DFT results

Within r2SCAN+rVV10, ZnInAlTe4 (I-4) is found to have an electron DOS mass m_de of 0.33 mₑ, an effective DOS N_c (T = 300 K) of 4.8e+18 cm^-3, a ΔE to next CB of 0.87 eV, a hole mass of 0.57 mₑ, a hole DOS mass m_dh of 1.3 mₑ and a N_v at 300 K of 3.5e+19 cm^-3. Within r2SCAN, Y5ZnIn4 (P4/mmm, No. 123) is found to have a ⟨V_Bader⟩(Y) of 18.4 Å³, a ⟨V_Bader⟩(Zn) of 26.9 Å³ and a ⟨V_Bader⟩(In) of 34.4 Å³. MgPtGe2 (Cmcm, No. 63) was studied in r2SCAN, where its bare plasma frequency ω_pl equals 4.58 eV, its √⟨v_F²⟩ equals 7.28 ×10⁵ m/s, its resistivity–mean free path product (ρλ) equals 18.0 ×10⁻¹⁶ Ω m², its minimum plasma frequency equals 4.25 eV, its max. plasma freq. equals 4.86 eV and its resistivity scaling figure of merit ρλ for the best axis equals 16.5 ×10⁻¹⁶ Ω m². Pd2In (Pnma, No. 62) was studied in r2SCAN, where its heat of formation equals -0.57 eV atom⁻¹. As measured, it has a formation enthalpy of -181.2 kJ/mol (powder, 320 K, liquid-tin solution calorimetry). Within r2SCAN, LaAu9Ga3 (C2/m) is found to have a hyperbolic spectral bandwidth Δ(ħω) of 0.00 eV and a ⟨ε_2^inter⟩ (800–2500 nm) of 57. Within r2SCAN, Sr6Ag2N (P21/c, No. 14) is found to have an average QTAIM charge of Sr of 1.14 e, an average QTAIM charge of Ag of -2.38 e and an average QTAIM charge of N of -2.07 e. Li3LaCe2S6 (C2/m) was studied in r2SCAN, where its volume equals 22.8 A^3/atom. Cr2Ge2O7 (C2/m) was studied in r2SCAN+U, where its m*_h,b equals 2.6 mₑ, its hole effective mass at 22° from the normal to the ab plane equals 9.2 mₑ and its effective mass of holes at an angle of 12° to [10−1] equals 43 mₑ. Within r2SCAN, Cu14AuSn (Amm2, No. 38) is found to have an average QTAIM charge of Cu of 0.02 e, an average QTAIM charge of Au of -0.69 e and an average QTAIM charge of Sn of 0.48 e. Within r2SCAN+rVV10 shifted to the HSE06 gap, CsTlOsO4 (I-4, No. 82) is found to have a refractive index for 589 nm light polarised normal to the c axis of 2.13 and a refractive index n_c at 589 nm of 1.91. Within r2SCAN+U, CdFe(SO4)2 (C2/m, No. 12) is found to have a heat of formation of -1.64 eV atom⁻¹. Within HSE06, Fr2K5O2Cl3 (I4/mmm, No. 139) is found to have a computed minimum vertical gap between the valence and conduction bands of 2.19 eV, a bandgap calculated with spin–orbit coupling (SOC) of 2.17 eV and a computed smallest same-k valence-to-conduction gap with SOC of 2.17 eV. Within r2SCAN+rVV10, Rb2LiYBr6 elpasolite is found to have a VB1–VB2 splitting of 0.00 eV. Fe2RhCu (P4/mmm, No. 123) was studied in r2SCAN, where its per-atom electron population of the occupied Fe(3d) states equals 6.6, its barycentre of the filled part of the Fe 3d band referenced to the Fermi energy equals -3.00 eV, its per-atom electron population of the occupied Rh(4d) states equals 8.5, its barycentre of the filled part of the Rh 4d band referenced to the Fermi energy equals -2.78 eV, its per-atom electron population of the occupied Cu(3d) states equals 9.7 and its barycentre of the filled part of the Cu 3d band referenced to the Fermi energy equals -3.17 eV. Within r2SCAN, Zr4Pd7Ga6 (Im-3m, No. 229) is found to have a ⟨V_Bader⟩(Zr) of 14.3 Å³, a ⟨V_Bader⟩(Pd) of 18.9 Å³ and a ⟨V_Bader⟩(Ga) of 15.5 Å³. Fe11Si5 (Pm-3m, No. 221) was studied in r2SCAN, where its mass per unit volume equals 7.39 g cm⁻³. Within r2SCAN+rVV10, vacancy-ordered double perovskite Cs2PdI6 is found to have an elastic stiffness constant C11 of 21.5 GPa, an elastic stiffness constant C12 of 11.8 GPa and an elastic stiffness constant C44 of 10.4 GPa. Within r2SCAN, La2Zn3 (Cmcm, No. 63) is found to have a volume of 24.4 A^3/atom. LiCaUS4 (Imma, No. 74) was studied in r2SCAN+rVV10, where its ⟨V_Bader⟩(Li) equals 4.2 Å³, its ⟨V_Bader⟩(Ca) equals 13.1 Å³, its ⟨V_Bader⟩(U) equals 18.5 Å³ and its ⟨V_Bader⟩(S) equals 34.4 Å³. Within r2SCAN+U, Fe9Ga7O24 (P1, No. 1) is found to have an average electron effective mass of 12.00 mₑ. Within r2SCAN+rVV10, C14H8Mn2MoN12 (P-1, No. 2) is found to have a magnetization M of 0.00 μ_B/atom. Within r2SCAN, Y3Mg3PtZn2 (P-62m, No. 189) is found to have a bulk modulus B of 66 GPa. Within r2SCAN, Dy2Cu12Ga5 (R-3m) is found to have a R(450 nm) of 51 %, a R(550 nm) of 57 %, a R(633 nm) of 67 % and a R(650 nm) of 69 %. Within r2SCAN, Fe5Pt6Ga (Immm, No. 71) is found to have a ⟨V_Bader⟩(Fe) of 10.1 Å³, a ⟨V_Bader⟩(Pt) of 17.9 Å³ and a ⟨V_Bader⟩(Ga) of 10.4 Å³. Pb6Se5 (C2/m, No. 12) was studied in r2SCAN+rVV10, where its real permittivity ε′ at 633 nm equals 17 and its absorptive part ε_2 of the complex permittivity for 633 nm light equals 15. Within r2SCAN, TiMnNi2Pt2Al2 (P-4m2) is found to have a Ti 3d PDOS at E_F (states/eV/Ti atom) of 1.17, a Mn 3d PDOS at E_F (states/eV/Mn atom) of 0.30, a Ni 3d PDOS at E_F (states/eV/Ni atom) of 0.69, a Pt 5d PDOS at E_F (states/eV/Pt atom) of 0.29 and an Al 3p PDOS at E_F (states/eV/Al atom) of 0.37. LaNi6Al6 (Immm, No. 71) was studied in r2SCAN, where its heat of formation equals -0.52 eV atom⁻¹. Ti2ZnN (P63/mmc) was studied in r2SCAN (remark: metallic, and in good metals electrons carry most of the heat), where its electron thermal conductivity k_e at 300 K (WF law) equals 21 W/(m·K), its B/G ratio equals 1.49, its v_l equals 7.21 km s⁻¹, its transverse sound velocity equals 4.29 km s⁻¹, its mean sound velocity v_m equals 4.75 km s⁻¹, its Debye characteristic temperature equals 601 K and its lower limit of lattice thermal conductivity equals 1.6 W/(m·K). K3GeF7 (P4/mbm, No. 127) was studied in r2SCAN, where its per-atom electron population of the occupied K(3p) states equals 6.0, its occupied K 3p band center relative to the valence band maximum equals -10.46 eV, its per-atom electron population of the occupied Ge(4s) states equals 0.5, its occupied Ge 4s band center relative to the valence band maximum equals -7.78 eV, its per-atom electron population of the occupied Ge(4p) states equals 0.7 and its occupied Ge 4p band center relative to the valence band maximum equals -5.10 eV. Within r2SCAN, Rh2AuGa2 (P4/mbm) is found to have an electric field gradient (EFG) V_zz at rhodium nuclei of -5.47 ×10²¹ V/m², an EFG asymmetry parameter η at the Rh site of 0.26, an electric field gradient (EFG) V_zz at gallium nuclei of -3.96 ×10²¹ V/m², an EFG asymmetry parameter η at the Ga site of 0.46, an absolute value of eQV_zz/h at the gallium nucleus of 16.4 MHz and a highest-frequency Ga NQR line of 8.48 MHz. Within r2SCAN+rVV10, In6GaBi2 (C2/m) is found to have a C_abs/V of a small sphere in water (400–700 nm) of 6.8 μm²/μm³ and a C_abs/V of a small sphere in water (700–1350 nm) of 1.7 μm²/μm³. Ba2VSe3F2 (Pnma, No. 62) was studied in r2SCAN, where its electron DOS mass m_de equals 11 mₑ, its effective DOS N_c (T = 300 K) equals 9.1e+20 cm^-3, its separation between the lowest conduction band and the next one of the same spin equals 0.00 eV, its exchange splitting between the conduction band minima of the two spin channels equals 0.76 eV, its hole mass equals 17 mₑ and its hole DOS mass m_dh equals 8.3 mₑ.